A two-dimensional structure of indium monosulfide (+1.5% biaxial strain in its plane) was studied in DFT-PBE, where its theoretical minimum direct band gap equals 1.524 eV.

Al3Ga2In3P8 [#8] (+1.5% biaxial strain in the (001) plane, other dimensions held) was studied in PBE0@PBE, where its theoretical minimum direct band gap equals 2.735 eV.

Within MACE-MPA-0 (machine-learned potential), ZrSnS4 [I-4] (remark: doubtful: it relaxed to a cell whose proportions differ from the given one's by over 8%) is found to have a formation enthalpy of -0.75 eV atom⁻¹.

A sheet of VWSe4 (on the lattice of MoWSe4) was studied in DFT-PBE, where its average nearest-neighbor distance equals 2.524 Å, its thickness t measured between outermost atomic centres equals 3.640 Å and its mean distance d_avg of the 8 nearest atoms from the V site equals 2.615 Å.

Within DFT (LDA), alpha-cesium chloride [#221] (+1.5% biaxial strain in the (001) plane, other dimensions held) is found to have a static k value of 7.8. In the lab, unstrained CsCl (Pm-3m) shows a static permittivity of 7.2.

LaNiBN [P4/nmm] (+2.4% biaxial strain in the (110) plane) was studied in DFT-PBEsol, where its unit-cell parameter a equals 3.721 Å, its cell length c equals 7.546 Å, its density equals 7.077 g/cc, its average nearest-neighbor distance equals 1.906 Å, its minimum distance from Ni to its nearest neighbors equals 2.152 Å and its longest Ni–neighbour distance in the first coordination sphere equals 2.152 Å. Measurements on unstrained LaNiBN (tetragonal, P4/nmm) find a = 3.72 Å.

Within DFT-PBE, Al2Ga3In3As8 [#156] (+2.4% biaxial strain in the (0001) plane) is found to have a lattice strain perpendicular to the (0001) planes of -1.051 %.

Within PBE+D3(BJ), SnTiS4 [#164] (-2.4% biaxial strain in the (0001) plane) (remark: without LO-TO splitting) is found to have a highest phonon wavenumber at q = 0 (without LO–TO splitting) of 390 cm⁻¹.

Within HSE06@PBE, LaLuO3 [P3m1] (-1.6% uniaxial strain along [0001]) is found to have a theoretical minimum direct band gap of 6.146 eV. When unstrained LaLuO3 (perovskite, Pnma) is measured, the optical gap is 5.6 eV.

Li2AsTaO6 [R3] was studied in DFT-PBEsol, where its electron effective mass m* equals 0.90 m0.

Within DFT-PBEsol, MoVTiN3 [#156] (at 6 GPa) is found to have a unit-cell parameter a of 2.903 Å, a cell length c of 7.431 Å, a density of 7.252 g/cc, an average nearest-neighbor distance of 2.059 Å, a minimum distance from V to its nearest neighbors of 2.004 Å and a longest V–neighbour distance in the first coordination sphere of 2.078 Å.

Al4PAs3 [Amm2] (-2.4% biaxial strain in the (001) plane) was studied in MACE-MPA-0 (machine-learned potential), where its average volume per atom equals 22.2 Å³ per atom.

Within WC, AlF3 [Pm-3m] (+1% biaxial strain in the (001) plane) (remark: doubtful) is found to have a harmonic mean of the directional hole effective masses of 2.286 m0.

Within DFT-PBE, SnPbNSb [#156] (on the lattice of PbZrNSb) is found to have a near-Fermi-level density of states (DOS, window half-width ≈ 0.2 eV) of 0.338 states/eV per atom and an avg. Fermi velocity vF of 9.449 10⁵ m/s.

Within HSE06@PBE, silver aluminum telluride [#122] is found to have a theoretical minimum direct band gap of 1.857 eV. In experiments on AgAlTe2 (I-42d), the band gap is 2.27 eV (chalcopyrite, 300 K).

Within DFT-r2SCAN, Ba2PbZrO6 [P4/mmm] is found to have a theoretical E_gap of 1.89 eV.

Within EAM (force field), Ni2Pd5Co3 [#156] is found to have an average volume per atom of 13.2 Å³ per atom.

Within DFT-PBEsol, TiGeO4 [Pmn21] is found to have an average volume per atom of 9.9 Å³ per atom.

Within DFT-PBE, a two-dimensional structure of titanium disulfide (on the lattice of ZrS2) is found to have an ionization energy of 6.55 eV.

AlBiO3 [#160] (+1.5% uniaxial strain along [11-20], other dimensions held) was studied in PET-OMat-S (machine-learned potential), where its E(ε) − E(0) equals 2.107 meV/atom and its σ_uniaxial (tensile > 0) equals 3.860 GPa.

alpha-platinum dioxide [#164] was studied in rev-vdW-DF2, where its average volume per atom equals 11.7 Å³ per atom.

PtSc [#221] (on the lattice of ScRu) was studied in DFT-r2SCAN (remark: doubtful), where its near-Fermi-level density of states (DOS, window half-width ≈ 0.2 eV) equals 0.512 states/eV per atom.

Mg2Zn3O5 [R3m] (-1.6% biaxial strain in the (0001) plane) was studied in DFT-PBE, where its lattice strain perpendicular to the (0001) planes equals 1.135 %.

Within SevenNet-0+D3(BJ) (machine-learned potential), scandium niobate [#115] is found to have a formation enthalpy of -2.97 eV atom⁻¹.